Computed values

| Compound | Space group | Case | Functional | Remark | Result | experimental value |
|---|---|---|---|---|---|---|
| NiAs-type AlAs | P6_3/mmc | - | HISS | - | calculated band gap 0.0 eV | AlAs (F-43m): band gap 2.17 eV (indirect, approximate) |
| In4MgPd2Sr | Immm | - | LDA | - | V/N 22 A^3/atom | - |
| ordered In0.5Al2.5P2Bi | P3m1 | - | PBEsol | - | bulk modulus B_0 60 GPa | - |
| BiGaGe2Te5 | Cm | - | rev-vdW-DF2 | - | V/N 32 A^3/atom | - |
| Mo2TaVC2 | Cm | - | r²SCAN+SOC | - | E_form -0.3 eV per atom | - |
| Sc4HfTiIr6 | C2/m | - | PET-OMAD-S (machine-learned potential) | - | θ_D from elastic constants 261.5 K | - |
| Ag2ZnIn | I-4m2 | - | PBEsol | - | bulk modulus B_0 92 GPa | - |
| SrMg7O8 | P3m1 | - | MACE-MPA-0+D3(BJ) (machine-learned potential) | - | G_Hill 34.74 GPa; Hill-averaged Young's modulus 94.00 GPa; C11 155.8 GPa; C12 97.68 GPa; C13 78.68 GPa; C33 142.6 GPa | - |
| stannite CoCu2Se4Sn | - | - | r2SCAN | - | largest on-site spin moment 2.109 μB | - |
| ordered In0.25Al0.5Ga0.25As0.5Sb0.5 | Pm | biaxially strained by +1.5% in the (010) plane | PBEsol | - | lowest zone-center optical phonon frequency (negative if imaginary) 40.45 cm-1 | - |
| Al2CFeMnY | Pmmm | - | HSE06 | doubtful: the cell and its end members may not have kept one structure | E_mix (ref. YMn2Al2C and YFe2Al2C, both P4/mmm) -109.3 meV atom⁻¹ | - |
| C2NV3 | Immm | biaxially strained by +1% in the (001) plane | GFN1-xTB (tight binding) | - | lowest zone-center optical phonon frequency (negative if imaginary) 164.2 cm-1 | - |
| Mg2Zn6Zr | P6/mmm | - | SevenNet-l3i5 (machine-learned potential) | - | C44 15.01 GPa; polycrystalline Poisson's ratio ν (Hill average) 0.370; polycrystalline longitudinal sound velocity 4.021 km/s; speed of sound (shear waves, polycrystal) 1.824 km/s; θ_D from elastic constants 237.6 K | - |
| GeTa2W3 | R-3m | - | MACE-MPA-0 (machine-learned potential) | - | G_Hill 86.88 GPa; Hill-averaged Young's modulus 233.6 GPa; C11 381.7 GPa; C12 217.8 GPa; C13 163.6 GPa; C33 399.2 GPa | - |
| LiCuGa2Se4 | I-42m | +0.5% uniaxial strain along [100] | r2SCAN | - | lowest zone-center optical phonon frequency (negative if imaginary) 71.05 cm-1 | - |
| ReS8Sn2Zr | C2/m | - | PBEsol | without LO-TO splitting | top zone-centre optical mode 356 cm-1 | - |
| AlAsHNa | P6_3mc | pressurized to 3 GPa | HSE06 | - | calculated E_g^dir 3.590 eV | - |
| CdCl2F2Rb2 | I4/mmm | - | r²SCAN+D3(BJ) | - | E_form -2.4 eV per atom | - |
| RhSn2 | I4/mcm | +2% biaxial strain parallel to (001), zero out-of-plane strain | WC | - | calculated band gap 0.0 eV | unstrained RhSn2 (C16, I4/mcm): band gap 0 eV (a metal, no gap) |
| orthorhombic HgO | - | biaxially strained by +1% in the (001) plane | HSE06+D3 | - | calculated band gap 2.6 eV | unstrained HgO (Pnma): band gap 1.9 eV (powder) |
| BaGa2SiZn | I-4m2 | - | LDA | - | E_form -0.3 eV per atom | - |
| N3Rb | R-3m | - | r2SCAN | - | calculated band gap 4.5 eV | - |
| L12 Pt3Zr | Pm-3m | - | WC | without LO-TO splitting | top zone-centre optical mode 174 cm-1 | - |
| B2Mn2Tb | I4/mmm | - | HSE06 | not the ground state | calculated band gap 0.0 eV | - |
| Al4N3P | Pm | biaxially strained by -1.5% in the (001) plane | r2SCAN | - | lowest zone-center optical phonon frequency (negative if imaginary) 164.8 cm-1 | - |
| GaKSe2 | I4/mcm | - | PET-MAD-S 1.6 (machine-learned potential) | without LO-TO splitting | top zone-centre optical mode 275 cm-1 | - |
| Ge4VW | C2/m | - | r2SCAN | - | mean bond length between the W site and its 10 nearest neighbours 2.710 angstrom | - |
| ClGeH3 | Cmc2_1 | pressurized to 1.5 GPa | GW (G₀W₀@HSE06) | - | calculated E_g^dir 7.952 eV | - |
| GaN5Y4 | Immm | - | OFR2 | - | calculated band gap 0.8 eV | - |
| ScInW2O8 | P-3m1 | - | PBEsol | - | electron effective mass 1.18 m_0 | - |
| Ge5S4Se2Sn | P-3m1 | - | HISS | - | V/N 22 A^3/atom | - |
| O4Zn2Zr | Imma | - | r²SCAN+D3(BJ) | without LO-TO splitting | top zone-centre optical mode 675 cm-1 | - |